Q: What does LDA (VWN) give for MgLu [Pm-3m] (on the lattice of MgDy)?
A: The density of states within about 0.2 eV of the Fermi level is 1.168 states/eV per atom and the mean Fermi velocity is 3.825 10⁵ m/s.

Q: What does r²SCAN give for TiCoGe [P-62m]?
A: The density of states within about 0.2 eV of the Fermi level is 0.607 states/eV per atom, the spin polarisation near the Fermi level is 17.76 % and the largest spin moment on one atom is 0.547 μB.

Task: estimate the r²SCAN result for rock-salt YSb [Fm-3m] (at 3 GPa).
Answer: density of states within about 0.2 eV of the Fermi level 0.115 states/eV per atom

Task: estimate the LDA (VWN) result for PdCo5 [P-6m2].
Answer: density of states within about 0.2 eV of the Fermi level 0.950 states/eV per atom, spin polarisation near the Fermi level -63.46 % and largest spin moment on one atom 1.764 μB

Task: estimate the GGA-PBE result for a 2D form of HfPbSe2Te2.
Answer: density of states within about 0.2 eV of the Fermi level 0.399 states/eV per atom

Q: What does r²SCAN give for HfVO4 [P-4m2]?
A: The density of states within about 0.2 eV of the Fermi level is 0.201 states/eV per atom, the spin polarisation near the Fermi level is 100 % and the largest spin moment on one atom is 0.884 μB.

Q: What does r²SCAN give for AuAgSn3 [C2]?
A: The density of states within about 0.2 eV of the Fermi level is 0.353 states/eV per atom.

Task: estimate the GGA-PBEsol result for HfZr3CN3 [P3m1] (+0.75% shear strain between [1-100] and [0001]).
Answer: density of states within about 0.2 eV of the Fermi level 0.265 states/eV per atom, energy relative to the unstrained cell 0.269 meV/atom and shear stress 0.956 GPa

Q: What does GGA-PBE give for Pt5Ga3 [Cmmm]?
A: The density of states within about 0.2 eV of the Fermi level is 0.331 states/eV per atom.

Q: What does PBE+rVV10L give for V3Mn [Cmmm] (-1.2% uniaxial strain along [001])?
A: The density of states within about 0.2 eV of the Fermi level is 0.952 states/eV per atom, the energy relative to the unstrained cell is 1.237 meV/atom and the uniaxial stress, positive in tension is -2.470 GPa.

Q: What does DFT-LDA give for cubic perovskite CaMoO3 (on the lattice of SrMoO3)?
A: The density of states within about 0.2 eV of the Fermi level is 0.356 states/eV per atom.

Q: What does PBE+D3(BJ) give for In3NPAs [P3m1] (-1.5% uniaxial strain along [0001])?
A: The density of states within about 0.2 eV of the Fermi level is 0.115 states/eV per atom, the energy relative to the unstrained cell is 1.758 meV/atom and the uniaxial stress, positive in tension is -1.639 GPa.

Q: What does GGA-PBEsol give for NiSe [P42/mmc] (-3% uniaxial strain along [001]) (remark: doubtful: the average over energy may be far from the value at the Fermi level itself, and can even change the other way)?
A: The density of states within about 0.2 eV of the Fermi level is 0.275 states/eV per atom.

Task: estimate the GGA-PBEsol result for CsMn2P2 [I4/mmm].
Answer: density of states within about 0.2 eV of the Fermi level 0.668 states/eV per atom, spin polarisation near the Fermi level -68.76 % and largest spin moment on one atom 1.813 μB
In the lab, it shows an ordered moment of 2.94 μB (for Mn, at 3.5 K, by neutron diffraction, on a powder).

Q: What does GGA-PBE give for CoCu3Al5 [P2/m] (at 6 GPa)?
A: The density of states within about 0.2 eV of the Fermi level is 0.418 states/eV per atom and the spin polarisation near the Fermi level is -3.46 %.

Task: estimate the GGA-PBE result for Li2AuZnCd4 [R3m].
Answer: density of states within about 0.2 eV of the Fermi level 0.282 states/eV per atom